Computed values

At the r2SCAN level, trigonal Cs3NaW2O6S2 (space group P-3m1) shows an atomic volume of 23.9 Å3/atom.
At the r2SCAN+rVV10 level, hexagonal HgNbHS2 (space group P-6m2) shows an atomic volume of 17.8 Å3/atom.
According to r2SCAN, monoclinic Ge3SiO8 (space group C2/m) has an atomic volume of 8.9 Å3/atom.
According to r2SCAN, CaAl4Ti5N10 (space group P3m1) has an atomic volume of 10.3 Å3/atom.
At the r2SCAN level, diamond cubic Si (space group Fd-3m) shows an atomic volume of 20.1 Å3/atom. Experimentally, it has a volume of 20.02 Å³/atom (diffraction).
According to vdW-DF3-opt2, rhombohedral TiH2 (titanium hydride) (space group R-3m) has an atomic volume of 7.1 Å3/atom. In experiments on TiH2 (Fm-3m), the volume is 7.25 Å³/atom (diffraction).
According to r2SCAN, orthorhombic InGa2N3 (space group Cmc21) has an atomic volume of 12.6 Å3/atom.
According to r2SCAN+U+rVV10, cubic Cs2CuSbCl6 has an atomic volume of 27.6 Å3/atom.
According to r2SCAN, trigonal LaSi3O2 (space group P-3m1) has an atomic volume of 17.9 Å3/atom.
At the HSE06+D3 level, monoclinic C14H24 (space group C2/m) shows an atomic volume of 8.9 Å3/atom.
At the r2SCAN level, tetragonal Nb4ReN2 (space group I4/mmm) shows an atomic volume of 13.4 Å3/atom.
At the r2SCAN level, orthorhombic BeSnO3 (space group Cmcm) shows an atomic volume of 10.7 Å3/atom.
According to r2SCAN, Tb18CuAl5 (space group P-62m) has an atomic volume of 26.6 Å3/atom.
At the r2SCAN+rVV10 level, orthorhombic Ba4InO (space group Cmcm) shows an atomic volume of 36.5 Å3/atom.
At the r2SCAN level, monoclinic TlTaO2F2 (space group P21/c) shows an atomic volume of 16.9 Å3/atom.
At the PBEsol level, trigonal In4Se2S3 (space group P-3m1) shows an atomic volume of 23.2 Å3/atom.
According to r2SCAN+U, monoclinic Li2AgCu3O6 (space group C2/m) has an atomic volume of 10.1 Å3/atom.
At the r2SCAN+U level, V2WO6 (space group P42/mnm) shows an atomic volume of 10.7 Å3/atom. When V2WO6 (P42/mnm) is measured, the volume is 10.55 Å³/atom (diffraction).
According to r2SCAN+rVV10, Ag2HgSiTe2Se2 (space group C2) has an atomic volume of 27.6 Å3/atom.
According to r2SCAN, orthorhombic Au2Be3 (space group Cmcm) has an atomic volume of 12.0 Å3/atom.
At the r2SCAN level, orthorhombic CuCl2 (copper(II) chloride) (space group Pnnm) shows an atomic volume of 22.6 Å3/atom. In the lab, CuCl2 (C2/m) shows a volume of 21.92 Å³/atom (diffraction).
According to r2SCAN, monoclinic La2AlI3 (space group P21/c) has an atomic volume of 37.2 Å3/atom.
According to optB86b-vdW, monoclinic Ge4SeS7 (space group Cc) has an atomic volume of 25.2 Å3/atom.
At the r2SCAN+rVV10 level, monoclinic RbCdInSe3 (space group C2/c) shows an atomic volume of 31.4 Å3/atom.
According to r2SCAN+rVV10, monoclinic SrAlSiN3 (space group Cc) has an atomic volume of 12.2 Å3/atom.
At the r2SCAN level, cubic ScHf3N4 (space group Pm-3m) shows an atomic volume of 11.5 Å3/atom.
At the r2SCAN level, monoclinic barium orthotitanate shows an atomic volume of 17.8 Å3/atom. Experimentally, Ba2TiO4 (P21/c) has a volume of 17.61 Å³/atom (diffraction).
According to r2SCAN+rVV10, rhombohedral GaSiAsSe (space group R3m) has an atomic volume of 23.7 Å3/atom.
According to r2SCAN, orthorhombic Y2InSbO7 (space group Imma) has an atomic volume of 12.9 Å3/atom.
According to r2SCAN, MgBe3Al4B4 (space group P-43m) (no spin) has an atomic volume of 11.1 Å3/atom.
According to r2SCAN, YAcO3 (space group Pnma) has an atomic volume of 16.0 Å3/atom.
According to r2SCAN+rVV10, PbMgSe2 (space group R-3m) has an atomic volume of 24.6 Å3/atom.